Task: estimate the DFT-HSE06 result for monoclinic lithium lead oxide (Li2PbO3) (C2/c, no. 15).
Answer: computed least direct gap 2.59 eV, density 7.01 g/cm³ and energy above competing phases -18 meV/atom

Q: What does r2SCAN+rVV10 give for spinel Y2CdSe4 (Fd-3m, no. 227)?
A: The computed least direct gap is 1.05 eV.

Q: What does DFT-HSE06 give for wurtzite InP (P63mc)?
A: The computed least direct gap is 1.44 eV, the density is 4.71 g/cm³ and the energy above competing phases is -255 meV/atom.
Experiment gives InP (P63mc) a band gap of 1.42 eV (nanostructure, 300 K, photoluminescence). Experiment gives InP (cubic -43m, F-43m) a density of 4787 kg/m³.

Q: What does DFT-HSE06 give for SnI2 (Pnma)?
A: The computed least direct gap is 2.83 eV.
In experiments on SnI2 (layered 2H-PbI2 type (1T) monolayer, P-3m1), the band gap is 2.94 eV (monolayer, film, scanning tunnelling spectroscopy).

Q: What does r2SCAN+D4 give for orthorhombic LaAsTe (Pnma, no. 62)?
A: The computed least direct gap is 0.27 eV.

Task: estimate the DFT-HSE06 result for In3PS2 (P3m1).
Answer: computed least direct gap 1.06 eV

Q: What does DFT-HSE06 give for monoclinic Sc2Ge2O7 (C2/c, no. 15)?
A: The computed least direct gap is 5.71 eV.

Q: What does DFT-HSE06 give for orthorhombic Li2MgTeBr2 (Cmc21, no. 36)?
A: The computed least direct gap is 3.38 eV.

Q: What does DFT-HSE06 give for monoclinic Ga2BAs2O8(AsO4) (C2, no. 5)?
A: The computed least direct gap is 5.63 eV, the density is 4.09 g/cm³ and the energy above competing phases is 26 meV/atom.

Task: estimate the DFT-HSE06 result for GaZrF7 (Cmme).
Answer: computed least direct gap 7.87 eV

Task: estimate the DFT-HSE06 result for hexagonal Ba3SiO (P63/mmc, no. 194).
Answer: computed least direct gap 0.51 eV and density 5.00 g/cm³

Q: What does DFT-HSE06 give for hexagonal potassium silver antimonide (K2AgSb) (P63/mmc, no. 194)?
A: The computed least direct gap is 0.46 eV.